Simulation summary

SrGaSi (Pmmm, No. 47) by optPBE-vdW => softest optical mode frequency at q = 0 (negative if unstable) -37.65 cm⁻¹
Ga2AlP2Sb (Cm, No. 8), on the lattice of Ga2AlP2As by GW (G₀W₀@HSE06) => calculated Eg 1.52 eV
Ga2Al2As3Sb (Cmm2, No. 35), +3% uniaxial strain along [010] by DFT (r2SCAN) => total energy per atom referenced to zero strain 6.973 meV/atom, uniaxial tensile stress (negative in compression) 3.009 GPa
In2PtAg (P4/mmm, No. 123) by HISS => calculated Eg 0.00 eV
In5Al2As5Sb2 (R3m) by DFT (PBEsol) => arithmetic mean of the Voigt and Reuss shear moduli 25.84 GPa, isotropic Young's modulus in the Voigt–Reuss–Hill (VRH) scheme 66.92 GPa, single-crystal elastic constant C11 93.07 GPa, single-crystal elastic constant C12 37.99 GPa, single-crystal elastic constant C13 31.36 GPa, single-crystal elastic constant C33 102.3 GPa
YAlH6 (R-3m) by PET-MAD-S 1.6 (machine-learned potential) => formation energy per atom -0.17 eV atom⁻¹
CuSc4C2S (P-6m2, No. 187) by PET-OMat-S (machine-learned potential) => bulk modulus K 97 GPa
MgCdSSe (P3m1), at 3 GPa by WC => volume per atom 24.2 Å³/atom
NiSbO2 (C222_1, No. 20), +2% uniaxial strain along [100] by MACE-MPA-0 (machine-learned potential) (remark: doubtful: it relaxed to a cell whose proportions differ from the given one's by over 8%) => softest optical mode frequency at q = 0 (negative if unstable) -120.7 cm⁻¹
ScTaO4 (I-4m2, No. 119), -1.5% uniaxial strain along [001] by hybrid DFT (HSE06) => calculated Eg 3.68 eV
SrLaCuGa (F-43m, No. 216) by hybrid DFT (HSE06) => DOS near EF (about ±0.2 eV) 0.656 states/eV per atom, average band velocity magnitude at EF 4.448 10⁵ m/s, arithmetic mean of the Voigt and Reuss shear moduli 23.20 GPa, isotropic Young's modulus in the Voigt–Reuss–Hill (VRH) scheme 58.80 GPa, single-crystal elastic constant C11 66.10 GPa, single-crystal elastic constant C12 30.03 GPa
MgHg3SeTe3 (Cm, No. 8) by MACE-MPA-0+D3(BJ) (machine-learned potential) => arithmetic mean of the Voigt and Reuss shear moduli 12.12 GPa, isotropic Young's modulus in the Voigt–Reuss–Hill (VRH) scheme 33.03 GPa, highest Γ-point phonon frequency of the simulation cell 254.3 cm⁻¹, VRH Poisson's ratio 0.363, speed of sound (longitudinal, polycrystalline) 2.881 km/s, transverse elastic wave velocity in the polycrystal 1.337 km/s
Mg2Cd2HgSeTe4 (Cm, No. 8), -3% biaxial strain in the (010) plane by mBJ => calculated Eg (direct) 1.538 eV
Ca2Cu2PAs (P-6m2, No. 187) by MACE-MPA-0 (machine-learned potential) => volume per atom 19.5 Å³/atom
InAl4As4Bi (R3m, No. 160) by LAK => calculated Eg (direct) 0.586 eV
ordered Si0.5Sn0.5 (Pmna, No. 53) by HISS => DOS near EF (about ±0.2 eV) 0.045 states/eV per atom
Ba2N2I (C2/c, No. 15) by r²SCAN+SOC (remark: doubtful: it includes the strain energy of another functional's geometry) => formation energy per atom -1.24 eV atom⁻¹
PoCl (C2/m, No. 12), +0.75% biaxial strain in the (001) plane by rVV10 => softest optical mode frequency at q = 0 (negative if unstable) 30.13 cm⁻¹
VGa (Cmmm, No. 65) by DFT (r2SCAN) (remark: without LO-TO splitting) => maximum zone-center phonon frequency (no LO-TO splitting) 294 cm⁻¹
Rb2SBr6 (Fm-3m, No. 225) by DFT (PBEsol) => volume per atom 30.6 Å³/atom
InGaSb2 (Cm) by PET-OMat-S+D3(BJ) (machine-learned potential) => transverse elastic wave velocity in the polycrystal 1.985 km/s, θD from elastic constants 207.9 K
ZrSn2C3 (Imm2, No. 44) by PET-OMat-S (machine-learned potential) => formation energy per atom 0.48 eV atom⁻¹
MgTiPd2 (Fm-3m, No. 225), on the lattice of MgHfPd2 by DFT (r2SCAN) => DOS near EF (about ±0.2 eV) 0.829 states/eV per atom, average band velocity magnitude at EF 4.002 10⁵ m/s, isotropically averaged Drude plasma energy 4.823 eV, orientation-averaged ρλ product 9.241 10⁻¹⁶ Ω m²
Al4GaSb4As (Imm2, No. 44) by DFT (r2SCAN) => reciprocal of the direction-averaged inverse hole effective mass 0.185 mₑ
ZrTiGe2O8 (C222) by r²SCAN+D3(BJ)-ATM => volume per atom 11.6 Å³/atom
LaTi2Ni (P4/mmm, No. 123) by optB86b-vdW (remark: doubtful) => average band velocity magnitude at EF 2.140 10⁵ m/s
LaLuO3 (P-6m2, No. 187) by DFT (PBEsol) => static k value 14.2; vs expt.: LaLuO3 (perovskite, Pnma): static permittivity = 22 (single crystal)
Cd2MnS3 (P6_3mc, No. 186), +1% biaxial strain in the (11-20) plane by hybrid DFT (HSE06) (remark: not the ground state) => magnetic moment per atom 0.83 μB/atom
Cu4Ni2Sn3Sb3 (R32, No. 155) by HISS+SOC => calculated Eg 0.00 eV
Ba2AuAs (R-3m, No. 166) by DFT-LDA => volume per atom 34.4 Å³/atom
Co2HfV (P4/mmm) by TPSS (remark: doubtful: it includes the strain energy of another functional's geometry) => formation energy referenced to the Pm-3m phases of CoV and CoHf 66.01 meV/atom
Lu2Si2O7 (P2_1/c, No. 14) by DFT (r2SCAN) => volume per atom 12.4 Å³/atom; vs expt.: Lu2Si2O7 (C2/m): volume = 12.51 Å³/atom (293 K, diffraction)